BP, point defect S_P in a sheet, 1/16 substitution; HSEsol (remark: doubtful); total spin magnetic moment of the cell: 1 μB
tetragonal GeSi₅ (space group I4̄m2); DFT (PBEsol); computed lowest direct bandgap: 0.492 eV
hexagonal Pd₂Si; DFT (PBE); average volume per atom: 14.4 Å³ per atom; vs measured: volume = 13.94 Å³/atom (diffraction)
orthorhombic Fe₂Cu₄PtNi (space group Amm2); EAM (force field); G_Hill: 48.65 GPa; E_VRH: 130.7 GPa; largest normal-mode wavenumber at the simulation cell's Brillouin-zone center: 278.2 cm⁻¹; energy of mixing ΔE_mix (reference states: Fe₆PtNi and Cu₆PtNi, both in space group P6̄m2): 4.610 meV atom⁻¹; Poisson's ratio (Voigt–Reuss–Hill average): 0.343; longitudinal wave speed c_L in a polycrystal: 4.306 km s⁻¹
In2GaAlAs4 (space group R3m), Si substituting for Ga, 1 in 4; DFT-LDA; ΔE_sub: 1.15 eV
fluorite-type CoSi₂(111) (space group Fm3̄m), 12.3 Å slab; PET-OMat-S (machine-learned potential); γ_surf: 1.29 J/m²
PdTe₂, (101̄0) thin film, slab thickness of about 10 Å; r2SCAN meta-GGA; electron work function: 4.90 eV
tetragonal Sr₂ZrTiO₆ (space group I4/m); r2SCAN meta-GGA; energy of mixing ΔE_mix (reference states: SrTiO₃ and SrZrO₃, both in space group I4/mcm): 8.193 meV atom⁻¹